First-principles data

B4C in Cm, monoclinic by MS2 → lattice constant a 8.746 Å, cell length b 5.578 Å, lattice parameter c 5.034 Å, β angle 118.91 °
NaCl-type BrRb by revPBE+D3 → volume per atom 42.1 Å3/atom [expt.: volume = 40.65 Å³/atom (diffraction)]